GeAl2S4 [C2/m]; r2SCAN; cell volume per atom: 19.1 Å3/atom
Y2Pt4PbGa [P-31m]; PBEsol; cell volume per atom: 19.4 Å3/atom
BaCa2CuSi2O8 [P-3m1]; PBEsol; cell volume per atom: 12.3 Å3/atom
Pt2Ni3Al5 [C2/m], (001) biaxial strain, ε = -1.5%; PET-OMAD-S (machine-learned potential); cell volume per atom: 12.6 Å3/atom
Cu2HgAl2S5 [Cm]; r2SCAN; cell volume per atom: 19.7 Å3/atom
C2F4 [P21/c], pressurized to 6 GPa; rev-vdW-DF2; cell volume per atom: 9.8 Å3/atom
CuAl3As2Te2 [P-4m2]; SCAN+rVV10; cell volume per atom: 24.7 Å3/atom
Cu6Si [R-3m]; HSE06; cell volume per atom: 12.0 Å3/atom
YbFCl [P4/nmm], at 12 GPa; PBEsol (remark: doubtful: two programs disagree under PBEsol); cell volume per atom: 13.6 Å3/atom
CoGaAl2 [Cmcm], (010) biaxial strain, ε = -1%; r2SCAN; cell volume per atom: 13.6 Å3/atom
CaSn2Cd3O6 [P4mm]; rev-vdW-DF2; cell volume per atom: 18.7 Å3/atom
UCo2 [Fd-3m]; MACE-MPA-0 (machine-learned potential); cell volume per atom: 13.9 Å3/atom [expt.: volume 14.16 Å³/atom (diffraction)]
Hf9Ta2NbO3 [P-3m1], uniaxially strained by -1.5% along [0001]; r2SCAN; cell volume per atom: 17.2 Å3/atom
C6H5N3OTe [P21], pressurized to 6 GPa; PET-OMat-S+D3(BJ) (machine-learned potential); cell volume per atom: 9.0 Å3/atom
Rb2Sc2Bi2S [I4/mmm]; optB88-vdW; cell volume per atom: 33.1 Å3/atom
ordered Mg0.5Hg0.5PbP2 [I-4]; r2SCAN; cell volume per atom: 26.7 Å3/atom
RbScTe2 [P63/mmc]; HSE06; cell volume per atom: 34.2 Å3/atom
CH6F6N3Bi [R-3m]; rVV10; cell volume per atom: 10.4 Å3/atom
ordered Zr0.5Ti0.5SeHBr [R3m], (0001) biaxial strain, ε = -2.25%; PET-OMat-S+D3(BJ) (machine-learned potential); cell volume per atom: 16.9 Å3/atom
Hf3Ni3Ge2Si [P-62m]; BEEF-vdW; cell volume per atom: 15.3 Å3/atom
Cr7Ge [Pm-3], (111) biaxial strain, ε = -1%; HSE06; cell volume per atom: 11.3 Å3/atom
Sr3Zn4Si2 [C2/m], pressurized to 1.5 GPa; PET-OMat-S (machine-learned potential); cell volume per atom: 24.0 Å3/atom
galena (PbS); rSCAN; cell volume per atom: 26.5 Å3/atom [expt.: volume 25.98 Å³/atom (200 K, diffraction)]
Sc3Ir2Ag3 [P-62m]; r2SCAN+SOC; cell volume per atom: 18.3 Å3/atom